According to r2SCAN, Ca2Cu5Co4AuGe4O24 in P222 has a volume of 9.3 Å³/atom. According to r2SCAN, IrO4Sr in P21/c, #14 has a volume of 14.7 Å³/atom. At the r2SCAN+U+rVV10 level, MnCrF7 in C2 shows a volume of 11.2 Å³/atom. According to r2SCAN, Ru2S5Sr in C2/m, #12 has a volume of 20.7 Å³/atom. At the r2SCAN+rVV10 level, O6Tl2U in Pbcn, #60 shows a volume of 14.2 Å³/atom. According to r2SCAN+rVV10, rubidium lead trichloride in P4/nmm, #129 has a volume of 29.0 Å³/atom. According to r2SCAN+rVV10, HgCd2BeTe4 in I-4 has a volume of 31.0 Å³/atom. According to HSE06, NiAlBO4 in Pnma has a volume of 8.6 Å³/atom. At the r2SCAN+rVV10 level, Ge2TeS6 in Cc shows a volume of 25.4 Å³/atom. According to r2SCAN+rVV10, chromium phosphide in Pnma, #62 has a volume of 13.7 Å³/atom. In experiments on it, the volume is 12.47 Å³/atom (diffraction). According to r2SCAN, Hf2NbO6 in P21/c, #14 has a volume of 11.3 Å³/atom. At the r2SCAN level, CuPN2 in I-42d shows a volume of 9.6 Å³/atom.